DFT-r2SCAN run on InGaP2 (Pmn21) finished: calculated maximum bandgap in the neighbourhood of the Fermi energy = 1.456 eV, calculated E_gap (HOMO-LUMO) = 1.456 eV; vs measured: InGaP2 (alloy, F-43m): band gap = 1.9 eV (295 K)
DFT-r2SCAN run on SnC (P63mc, no. 186), neutral Sn vacancy (V(Sn)) (site 1 of 3), 36-site supercell, μ_Sn at the Sn-rich limit (remark: doubtful) finished: defect formation energy = 5.96 eV
PET-OMat-S (machine-learned potential) run on InAl3AsSb3 (R3m, no. 160), Hg on the In site (Hg(In)), 1 in every 4 substituted finished: energy of substitution = 0.58 eV
DFT (LDA) run on In2TeSe (R3m), sheet, 1 layer finished: formation energy per atom = -0.35 eV per atom
DFT (LDA) run on Ir4Pt (I4/m), (110) surface, 4.3 Å film finished: work function Φ = 5.51 eV
DFT-PBE run on LaPd2Sb2 (P4/nmm), (100) surface, 7.0 Å film finished: E_surf = 0.77 J m-2
DFT-r2SCAN run on Ga2NAs (P3m1, no. 156), neutral N vacancy (V(N)), 36-atom supercell, elemental reference states (remark: doubtful: it includes the strain energy of another functional's geometry) finished: defect formation energy = 0.84 eV
DFT (LDA) run on PtCu (C2/m, no. 12) finished: density of states within about 0.2 eV of the Fermi energy = 0.668 states/eV per atom
DFT-PBEsol run on HfZrN2 (P-6m2), neutral Zr vacancy, 36-atom cell, from the pure elements finished: defect formation energy = 4.31 eV
rev-vdW-DF2 run on FePTe3 (C2/m) finished: average volume per atom = 24.3 Å³/atom
DFT-PBE run on Ga3NAs2 (Imm2, no. 44), (100) facet, 3.8 Å slab finished: calculated band-gap energy = 1.88 eV
DFT-PBEsol run on GeSnO4 (Cmmm, no. 65), (010) facet, 6.6 Å slab finished: conduction band minimum below the vacuum level = 6.38 eV
HSE06@PBE run on GaAlN2 (R3m, no. 160), (11-20) facet, 7.9 Å slab finished: calculated band-gap energy = 3.05 eV
DFT-PBEsol run on Lu (P63/mmc, no. 194), (11-20) facet, 8.6 Å slab finished: work function Φ = 3.16 eV; vs measured: Lu (hcp, P63/mmc): work function = 3.3 eV
DFT-PBEsol run on AgAl (R-3m), (11-20) surface, 7.3 Å film finished: density of states within about 0.2 eV of the Fermi energy = 0.341 states/eV per atom
DFT-r2SCAN run on VWGe2Si2 (Amm2, no. 38), neutral Si-on-W antisite defect (Si(W)), simulation box of 36 atoms finished: density of states within about 0.4 eV of the Fermi energy = 0.287 states/eV per atom
MACE-MPA-0 (machine-learned potential) run on RhCo4 (Immm, no. 71) finished: average volume per atom = 11.8 Å³/atom
PBEsol0 run on SiGe (P-6m2, no. 187) finished: calculated Eg (direct) = 1.734 eV
DFT-PBEsol run on ZrSi2 (Fddd, no. 70) finished: unit-cell parameter a = 5.063 Å, b lattice parameter = 8.588 Å, lattice constant c = 8.946 Å, crystallographic density Dx = 5.034 g cm⁻³, mean nearest-neighbour (NN) spacing = 2.647 Å, shortest nearest-neighbor distance = 2.622 Å; vs measured: ZrSi2 (C49, Cmcm): density = 4.91 g/cm³ (calculated from X-ray cell)
DFT-PBE run on K2BrI (P4/mmm, no. 123), (110) facet, 5.9 Å slab finished: E_surf = 0.12 J m-2
DFT-PBE run on alpha-Sn (Fd-3m, no. 227), neutral monovacancy (V(Sn)), 32-atom supercell, elemental reference states finished: defect formation energy = 1.94 eV; vs measured: Sn (I41/amd): vacancy formation energy = 0.51 eV (single-vacancy assignment uncertain)
DFT-PBEsol run on Sc2InN3 (P-3m1, no. 164), (10-10) facet, 5.6 Å slab finished: E_surf = 2.89 J m-2
DFT-r2SCAN run on B20-type RhGe, (001) facet, 4.9 Å slab finished: work function Φ = 4.55 eV
MACE-MPA-0 (machine-learned potential) run on Al3Si (P63/mmc) finished: formation energy per atom = 0.11 eV per atom